According to r²SCAN, iodine on the tellurium site (ITe) (site 1 of 2) in rhombohedral Ge4SSeTe2 in R3m, No. 160 (1 in 8) has a lattice constant a of 4.032 Å, a lattice constant c of 43.09 Å, a mean distance from the doped site to its 6 nearest neighbours of 3.163 Å and a change in volume per atom of 0.680 %.

At the r²SCAN+D3(BJ) level, AgNCO in Cmcm shows a lattice constant a of 3.698 Å, a lattice constant b of 10.92 Å and a lattice constant c of 5.822 Å. Experimentally, it has a = 3.88, b = 10.752, c = 5.804 Å (crystal structure redetermination, on the paper's own axes).